DFT results

C16H6Cl2N4 (No. 14) (at 2 gigapascals) was studied in r²SCAN+D3(BJ), where its lattice constant a equals 3.524 Å, its lattice constant b equals 18.56 Å, its lattice constant c equals 8.881 Å, its density equals 1.923 g/cm³, its mean distance to the nearest neighbour equals 1.251 Å and its shortest distance from H to its first shell of neighbours equals 1.079 Å. Heusler MnNi2Sb (Fm-3m) was studied in PBEsol, where its lattice constant a equals 5.970 Å, its density equals 9.178 g/cm³, its mean distance to the nearest neighbour equals 2.585 Å, its shortest distance from Sb to its first shell of neighbours equals 2.585 Å and its longest distance from Sb to its first shell of neighbours equals 2.585 Å. In the lab, it shows a = 6 Å (L2_1). kesterite Cu2ZnGeS4 (I-4) (-2% uniaxial strain along [110]) was studied in r2SCAN, where its median energy of the optical transitions equals 5.100 eV, its energy relative to the unstrained cell equals 2.556 meV/atom and its uniaxial stress, positive in tension equals -2.108 GPa. Within PBEsol, Mn3 Zr5 (No. 123) is found to have a volume of 17 Å³ per atom. Ca3 Hg1 O1 (No. 221) was studied in HSE06, where its bulk modulus equals 52 GPa. Within SevenNet-0 (machine-learned potential), Al4 Ni2 Pt1 Ti1 (No. 160) is found to have an energy of formation of -0.7 eV per atom. Within r2SCAN, Ni1 Ru2 W1 (No. 123) is found to have an elastic Debye temperature of 474.6 K. Within r2SCAN, Br4 Cl2 Cs1 Li1 Te1 (No. 5) is found to have a bulk modulus of 12 GPa. Within AM05, F1 H4 Na5 (No. 166) is found to have a mean electron mass of 0.50 electron masses. Mn2FeGe (P4/mmm) was studied in PBEsol, where its density of states within about 0.2 eV of the Fermi level equals 0.654 states/eV per atom, its mean Fermi velocity equals 2.249 10⁵ m/s, its spin polarisation near the Fermi level equals 25.11 %, its largest spin moment on one atom equals 2.015 μB, its magnetocrystalline anisotropy (positive for an easy axis) equals 0.025 meV/atom and its magnetocrystalline anisotropy per volume (positive for an easy axis) equals 0.345 MJ/m³. Within PET-MAD-S 1.6+D3(BJ) (machine-learned potential), Bi2 Po3 (No. 166) is found to have an elastic constant C44 of 25.92 GPa and a Poisson's ratio (Hill average) of 0.334. Rb3FeH6 (Fm-3m) was studied in LDA, where its volume equals 15 Å³ per atom. Within r²SCAN+D3(BJ), C4H4N8O2 (No. 14) (at 3 gigapascals) is found to have a lattice constant a of 7.405 Å, a lattice constant b of 6.162 Å, a lattice constant c of 7.392 Å, a density of 2.071 g/cm³, a mean distance to the nearest neighbour of 1.168 Å and a shortest distance from C to its first shell of neighbours of 1.072 Å. As measured, C4H4N8O2 (P21/c) has a = 7.581, b = 6.325, c = 7.891 Å (single crystal, 153 K, single-crystal X-ray diffraction, on the paper's own axes). B3 O15 P3 Pb1 Sr2 (No. 5) was studied in PBEsol (remark: doubtful), where its mean electron mass equals 2.17 electron masses. Within HSE06, BaVAs2O8 (C2/m) (+0.5% biaxial strain in the (001) plane) is found to have a net moment of 0.1 μB per atom. La4BiAs2Te (P2/m) was studied in TM, where its energy of formation equals -1.5 eV per atom. Within MACE-MPA-0 (machine-learned potential), Al1 Ga1 Hg1 Ni3 (No. 47) (-0.5% isotropic strain within the (001) plane) is found to have a volume of 13 Å³ per atom. Within r2SCAN, Co2AgSb4 (R-3m) is found to have a density of 8.402 g/cm³, a mean distance to the nearest neighbour of 2.650 Å, a lattice constant a of 4.231 Å, a lattice constant c of 27.25 Å and a mean distance from the Sb site to its first shell of neighbours of 2.922 Å. Within r2SCAN, Ba1 O2 Zn1 (No. 152) (uniaxial strain ∥ [0001]: +1%) is found to have a mean electron mass of 0.39 electron masses. Within HSE06, Fe3Ge (Pm-3m) (+2% uniaxial strain along [001]) is found to have a net moment of 2.1 μB per atom. As measured, unstrained Fe3Ge (cubic L1_2 (ε1), Pm-3m) has a saturation moment per atom of 1.65 μB (0 K). Within PBEsol, Sn2Cd6Se6TeS (Imm2) (on the lattice of Sn2Ge6Se6TeS) is found to have a density of states within about 0.4 eV of the Fermi level of 0.153 states/eV per atom. Within r2SCAN, Ca1 Mg5 Se6 (No. 12) (+0.8% isotropic strain within the (100) plane) is found to have a volume of 22 Å³ per atom. Al1 Cu1 La1 (No. 187) was studied in HSE06 (remark: doubtful: it includes the strain energy of another functional's geometry), where its energy of formation equals -0.4 eV per atom. Within HSE06, In3 O14 Si2 Ta1 Zn3 (No. 150) is found to have a density of 5.880 g/cm³, a mean distance to the nearest neighbour of 1.840 Å, a lattice constant a of 7.978 Å, a lattice constant c of 5.132 Å and a mean distance from the In site to its 4 nearest neighbours of 2.090 Å.